Calculated properties

hcp Hf (P63/mmc), -1.5% biaxial strain in the (10-10) plane by DFT (r2SCAN) (remark: without LO-TO splitting) → ω$_{max}$(Γ) 110 cm^-1
Ba2ZrTiO6 (P4mm), +2% uniaxial strain along [100], other dimensions held by rigid-ion Morse (force field) (remark: without LO-TO splitting) → ω$_{max}$(Γ) 851 cm^-1
monoclinic MgGe$_{3}$O$_{7}$ (C2, #5) by MACE-MPA-0+D3(BJ) (machine-learned potential) (remark: without LO-TO splitting) → ω$_{max}$(Γ) 857 cm^-1
InGaSe2, sheet, +2% uniaxial strain along a shortest lattice vector by DFT-LDA (remark: without LO-TO splitting) → ω$_{max}$(Γ) 274 cm^-1
trigonal BaSi$_{2}$ by revPBE (remark: without LO-TO splitting) → ω$_{max}$(Γ) 378 cm^-1 [measured: BaSi2 (orthorhombic, Pnma): highest zone-centre phonon = 486 cm⁻¹ (film, Raman microscopy)]
cubic WCrO$_{6}$ (Fm$\bar{3}$m, #225) by CHGNet 0.3.0 (machine-learned potential) (remark: without LO-TO splitting) → ω$_{max}$(Γ) 828 cm^-1
cubic La$_{3}$Pb (Pm$\bar{3}$m, #221) by PBE+rVV10L (remark: without LO-TO splitting) → ω$_{max}$(Γ) 103 cm^-1
monoclinic YSc$_{3}$InN$_{5}$ (Cm, #8) by PET-OMat-S+D3(BJ) (machine-learned potential) (remark: without LO-TO splitting) → ω$_{max}$(Γ) 596 cm^-1